Simulation summary

C6H6As2Cl4N2 (P-1, no. 2) by r2SCAN+rVV10 → atomic volume 14.5 A^3/atom; vs measured: volume = 15.34 Å³/atom (293 K, diffraction)
CuSrSi (P63/mmc, no. 194) by r2SCAN → atomic volume 22.6 A^3/atom